Simulation summary

When orthorhombic Zr<sub>12</sub>P<sub>13</sub>Se<sub>11</sub> [Pmm2] is calculated with r2SCAN+rVV10, the K<sub>0</sub> is 116 GPa.
When trigonal neodymium oxyselenide (Nd<sub>2</sub>O<sub>2</sub>Se) [P-3m1] is calculated with r2SCAN, the K<sub>0</sub> is 108 GPa.
In experiments on Ga2O3 (R-3c), the bulk modulus is 220 GPa (powder, synchrotron X-ray diffraction in a diamond-anvil cell). When α-gallium(III) oxide is calculated with r2SCAN, the K<sub>0</sub> is 235 GPa.